PbMnO(BO3) (Pnma): calculated and measured properties

Volume. Calculations give 12.42 Å³/atom with r2SCAN meta-GGA, 12.07 Å³/atom with DFT (PBEsol), 12.49 Å³/atom with r²SCAN+U and 12.15 Å³/atom with r²SCAN+U+rVV10. Measurements give 12.30 Å³/atom (299 K, diffraction).